compound, symmetry, case, functional, remark, result, experiment
ordered AlTe₀.₅Se₀.₅, -, 2D slab, DFT (LDA), doubtful, electron affinity χ 3.95 eV, -
sodium lanthanum titanium oxide NaLaTi₂O₆, P4/mmm, under +1.8% shear between [100] and [001], SevenNet-l3i5 (machine-learned potential), -, total energy per atom referenced to zero strain 0.928 meV atom⁻¹; τ 1.380 GPa, -
14H-SiC, P3m1, -3% biaxial strain in the (10-10) plane, DFT-PBEsol, -, lattice constant c 34.25 Å; theoretical density 3.365 g/cc; avg. NN distance rNN 1.850 Å; shortest bond length from Si to its first coordination sphere 1.848 Å; largest Si–ligand distance in the first coordination shell 1.879 Å; relative change in the (101̄0) interplanar spacing 1.195 %, "unstrained SiC (4-layer polytype, P63mc): density 3.21 g/cm³ (ceramic, sintered, mixed 4H/6H, powder with 0.6 wt% O); unstrained SiC (P3m1): a = 3.08, c = 35.277 Å (diffraction)"
TiMg₂GeO₆, R3, (0001) plane strained biaxially by +3.6%, r²SCAN+rVV10, -, calculated band gap Eg 3.24 eV, -
WS3, P4/nmm, -, PBE+D3(BJ), -, lattice parameter a 6.310 Å; lattice constant c 5.696 Å; theoretical density 4.101 g/cc; avg. NN distance rNN 2.217 Å; minimum W–neighbor distance d_min 2.124 Å, -
rutile-type SiO₂, -, -, AM05, -, E_f -2.75 eV per atom, "formation enthalpy -874.4 kJ/mol (stishovite, 298 K)"
Li-Ag-Al compound Li₂AgAl, F4̄3m, -, DFT-r2SCAN, -, softest optical mode frequency at q = 0 (negative if unstable) 177.0 1/cm, -
indium aluminum oxide InAlO₃, R32, uniaxially strained by +1.5% along [11̄00], SevenNet-0 (machine-learned potential), -, volume per atom 11.0 Å³/atom, -
In6GaAs7, R3m, -, SevenNet-0 (machine-learned potential), -, softest optical mode frequency at q = 0 (negative if unstable) 21.71 1/cm, -
Pb3Si5C4, P3m1, at 12 GPa, SevenNet-l3i5 (machine-learned potential), -, volume per atom 15.6 Å³/atom, -
ordered Sn₀.₂₅Si₀.₂₅Ge₀.₅, P3m1, (0001) plane strained biaxially by -1.5%, GFN1-xTB (tight binding), -, total energy per atom referenced to zero strain 3.600 meV atom⁻¹; average in-plane stress (σxx + σyy)/2 (tensile > 0) -1.627 GPa, -
ordered Ge₂.₅Si₀.₅N₄, I4̄, -, DFT-PBE, -, bulk modulus 193 GPa, -
ScIn2GaO6, R3, +1% uniaxial strain along [1-100], DFT-PBE, -, calculated lowest direct bandgap 2.598 eV, -
ordered CdS₀.₇₅Te₀.₂₅, Amm2, (010) plane strained biaxially by +3%, PBE0@PBE, -, calculated band gap Eg 1.75 eV, -
Sr2ZnMoO6, I4/m, -, DFT-PBEsol, -, average electronic part of the relative permittivity 5.344; directionally averaged long-wavelength refractive index 2.312; birefringence n∥ − n⊥ relative to the optic axis 0.000, -
LuGa2AlS6, R3, +3% biaxial strain in the (0001) plane, DFT-PBEsol, -, lattice parameter a 6.444 Å; lattice constant c 16.51 Å; theoretical density 4.478 g/cc; avg. NN distance rNN 2.423 Å; shortest bond length from Lu to its first coordination sphere 2.647 Å; largest Lu–ligand distance in the first coordination shell 2.684 Å, -
Y2AuP3, P-6m2, -, DFT-PBEsol, -, theoretical density 6.300 g/cc; avg. NN distance rNN 2.696 Å; lattice parameter a 3.877 Å; lattice constant c 9.470 Å; average Au-site bond length (6 nearest neighbors) 2.583 Å, -
thallium rubidium hydride TlRbH₂, P4/mmm, -, vdW-DF-C09, -, directional harmonic mean hole mass ⟨1/mh*⟩⁻¹ 0.380 m_0; modulus of rigidity (Hill average) 12.10 GPa; Young's modulus E in the Hill approximation 30.67 GPa; C11 57.62 GPa; C12 4.41 GPa, -
ordered SrTi₀.₅Hf₀.₅O₃, P4/mmm, -, DFT-r2SCAN, doubtful: it includes the strain energy of another functional's geometry, E_f -3.58 eV per atom, -
Cu2FeSe3, P-6m2, -, MACE-MPA-0 (machine-learned potential), not the ground state, volume per atom 20.5 Å³/atom, -
ordered Pd₂Si₀.₅Ge₀.₅, P6̄m2, -, DFT-PBEsol, -, E_f -0.50 eV per atom, -
LiBGeO₄, I4̄, -, DFT-PBE, -, volume per atom 10.3 Å³/atom, volume 9.99 Å³/atom (diffraction)
ordered Sc₀.₆Ga₀.₂Al₀.₂N, Cm, -, DFT-PBEsol, -, directional harmonic mean hole mass ⟨1/mh*⟩⁻¹ 0.459 m_0, -
Co-Cu-Sn-Bi compound CoCuSnBi, P3m1, -, r²SCAN+rVV10, doubtful: it includes the strain energy of another functional's geometry, E_f 0.15 eV per atom, -